Calculated properties

| Formula | Symmetry | Functional | Remark | Result | experiment |
|---|---|---|---|---|---|
| tetragonal Tl-2212 | I4/mmm | vdW-DF-cx | - | spin moment of Cu 0.00 μB | - |
| tetragonal copper(II) metaarsenite | P42/mbc | HSE06+D3 | - | spin moment of Cu 0.76 μB | - |
| inverse spinel CuFe2O4 | Imma | r2SCAN+D4 | - | spin moment of Cu 0.61 μB; spin moment of Fe 3.80 μB | - |
| green phase BaCuO5Tm2 | - | r2SCAN+U | 4f moments left out | spin moment of Cu 0.65 μB | - |
| orthorhombic BaCuDy2O5 | Pnma | r2SCANh | 4f moments left out | spin moment of Cu 0.68 μB | - |
| blue vitriol (CuSO4·5H2O) | - | r2SCAN0 | - | spin moment of Cu 0.84 μB | - |
| Y-211 (Y211) | - | r2SCANh | - | spin moment of Cu 0.68 μB | ordered moment = 0.55 μB (orthorhombic Pnma, for Cu, neutron diffraction) |
| orthorhombic cesium tetrachlorocuprate | Pnma | LAK | - | spin moment of Cu 0.64 μB | - |
| monoclinic copper oxysulfate | C2/m | revTPSS | - | spin moment of Cu 0.58 μB | ordered moment = 0.86 μB (monoclinic dolerophanite, for Cu, 1.5 K, neutron powder diffraction) |
| Sm-211 (BaCuO5Sm2) | - | HSEsol | 4f moments left out | spin moment of Cu 0.70 μB | - |
| monoclinic Ba2CuO6Te | C2/m | r2SCAN | - | spin moment of Cu 0.64 μB | - |
| monoclinic CuHgO6Se2 | P21/c | HSE06+D3 | - | spin moment of Cu 0.76 μB | - |